Task: estimate the r2SCAN meta-GGA result for In3Ga2As2Bi3 (R3m).
Answer: ΔEf -0.15 eV atom⁻¹

Q: What does optB86b-vdW+U give for Li2CrInO4 (C2/m)?
A: The maximum spin magnetic moment on a single atom is 2.891 μB.

Q: What does HISS give for HfSn2 (I4/mmm)?
A: The computed Eg is 0.00 eV.

Task: estimate the WC result for Ti2PdAg (P4/mmm) (remark: doubtful).
Answer: density of states within about 0.2 eV of the Fermi energy 1.210 states/eV per atom

Task: estimate the r2SCAN+rVV10 result for NaMoTl2F6 (Fm-3m) (-1% biaxial strain in the (111) plane).
Answer: average volume per atom 15.4 Å³/atom
As measured, unstrained NaMoTl2F6 (Fm-3m) has a volume of 16.17 Å³/atom (diffraction).

Task: estimate the HISS+SOC result for HfTaIn4 (P4/mmm).
Answer: computed Eg 0.00 eV

Q: What does r2SCAN meta-GGA give for La3YAl4S12 (Pm)?
A: The static εr is 22.8.

Task: estimate the DFT (PBEsol) result for LuZrTi2P2 (I4mm) (+0.75% biaxial strain in the (001) plane).
Answer: average volume per atom 16.7 Å³/atom

Task: estimate the vdW-DF3-opt1 result for HgGaI4 (P-1) (remark: doubtful).
Answer: me* 1.23 mₑ

Task: estimate the B3PW91 result for Sn3PtS4Se2Te2 (P1).
Answer: computed lowest direct band-gap energy E_dir 1.429 eV

Task: estimate the MACE-MPA-0 (machine-learned potential) result for MgZn2O3 (Immm).
Answer: average volume per atom 11.0 Å³/atom

Task: estimate the optPBE-vdW result for LiAgGeO3 (P2_12_12_1).
Answer: me* 0.46 mₑ